Calculated properties

According to PET-MAD-S 1.6 (machine-learned potential), Zr2Nb2AlGa [P4mm] (1 + 1 superlattice) has a formation energy from the elements of -0.41 eV per atom.
According to AM05, Ir₂SSeSn₂ [Pc] (2/2 superlattice) (remark: doubtful: it includes the strain energy of another functional's geometry) has a formation energy from the elements of -0.42 eV per atom.
According to MACE-MPA-0 (machine-learned potential), ordered Zr₀.₅Ti₀.₅Ni₂ [Cmmm] has a formation energy from the elements of -0.37 eV per atom.
At the DFT-r2SCAN level, antifluorite magnesium methanide shows a formation energy from the elements of 0.11 eV per atom.
At the PET-OMat-S (machine-learned potential) level, AgInSSe [R3̄m] (2/2 superlattice) shows a formation energy from the elements of -0.34 eV per atom.
At the DFT-r2SCAN level, GeMg₂SnSr [I4mm] (3/3 superlattice) shows a formation energy from the elements of -0.51 eV per atom.
According to BEEF-vdW, NaSbSe₂ [R3̄m] has a formation energy from the elements of -0.65 eV per atom.
According to DFT-HSE06, Co₂FeRuSc₈ [P2₁2₁2] (2/2 superlattice) has a formation energy from the elements of -0.08 eV per atom.
According to DFT-r2SCAN, Ge₂LaPd [Cmcm] has a formation energy from the elements of -0.90 eV per atom.
At the DFT-PBEsol level, Au2In2Sb [P-3m1] shows a formation energy from the elements of -0.11 eV per atom.
According to DFT-PBEsol, GeO₆SiSr₂ [Pmma] (2/2 superlattice) has a formation energy from the elements of -2.63 eV per atom.
At the DFT-r2SCAN level, Bi₂HgNa₂Sr₂Zn [P4̄m2] (3/3 superlattice) shows a formation energy from the elements of -0.61 eV per atom.
At the DFT-r2SCAN level, Co2NiCuAl4 [Pmm2] (remark: doubtful: it includes the strain energy of another functional's geometry) shows a formation energy from the elements of -0.51 eV per atom.
According to DFT-r2SCAN, Rb2Al2BiAsH2 [Pc] (2 + 2 superlattice) has a formation energy from the elements of -0.46 eV per atom.
At the DFT (LDA) level, Te₄VZr [P3̄m1] (1/1 superlattice) (remark: doubtful: it includes the strain energy of another functional's geometry) shows a formation energy from the elements of -0.55 eV per atom.
Experimentally, InTe (I4/mcm) has a formation enthalpy of -17.2 kcal/mol (298 K). At the DFT (LDA) level, indium(II) telluride [P6₃/mmc] (remark: doubtful: it includes the strain energy of another functional's geometry) shows a formation energy from the elements of -0.29 eV per atom.
At the DFT (LDA) level, Ni₄Pt [I4/m] (remark: doubtful: it includes the strain energy of another functional's geometry) shows a formation energy from the elements of -0.02 eV per atom.
According to optPBE-vdW, CNNbSc [P3̄m1] (4/4 superlattice) (remark: doubtful: it includes the strain energy of another functional's geometry) has a formation energy from the elements of -1.21 eV per atom.
At the DFT-r2SCAN level, IrSSn [P2₁/c] shows a formation energy from the elements of -0.53 eV per atom.
According to DFT-r2SCAN, C₂MoTa [P6̄m2] (3/3 superlattice) has a formation energy from the elements of -0.24 eV per atom.
At the DFT-PBEsol level, TaTiW₂ [Pmmm] (3/3 superlattice) shows a formation energy from the elements of -0.01 eV per atom.
At the DFT-HSE06 level, GeIr₂NbSiTi [P6̄m2] (2/2 superlattice) (remark: doubtful: it includes the strain energy of another functional's geometry) shows a formation energy from the elements of -0.86 eV per atom.
At the r2SCAN+rVV10 level, CuHfRu₂ [P4/mmm] (remark: doubtful: it includes the strain energy of another functional's geometry) shows a formation energy from the elements of -0.23 eV per atom.
As measured, AgTi (P4/nmm) has a formation enthalpy of -3.199 kJ/mol (powder, direct synthesis calorimetry). At the r2SCAN-L level, B11 AgTi [P4/nmm] (remark: doubtful: it includes the strain energy of another functional's geometry) shows a formation energy from the elements of -0.04 eV per atom.
According to WC, AlMg₄Y₆Zn [P2/c] (2/2 superlattice) (remark: doubtful: it includes the strain energy of another functional's geometry) has a formation energy from the elements of -0.19 eV per atom.
At the DFT-PBEsol level, La2Rh2Pd2BiSbAs2 [P4mm] (1 + 1 superlattice) shows a formation energy from the elements of -0.92 eV per atom.
At the DFT-r2SCAN level, Fe₂MoPt₄W [P4/mmm] (2/2 superlattice) shows a formation energy from the elements of -0.30 eV per atom.
According to PET-MAD-S 1.6 (machine-learned potential), GeW₃ [Pm3̄n] has a formation energy from the elements of 0.15 eV per atom.
According to AM05, CuNiRh₄W₂ [P4/mmm] (1/1 superlattice) (remark: doubtful: it includes the strain energy of another functional's geometry) has a formation energy from the elements of -0.16 eV per atom.
At the PET-OMat-S (machine-learned potential) level, Co₈IrRh [P2/m] (1/1 superlattice) shows a formation energy from the elements of 0.04 eV per atom.
At the PET-OMat-S (machine-learned potential) level, FeRuSi₄ [Pmma] (2/2 superlattice) shows a formation energy from the elements of -0.37 eV per atom.
At the rVV10 level, 1T-HfTe2 [P-3m1] shows a formation energy from the elements of -0.76 eV per atom.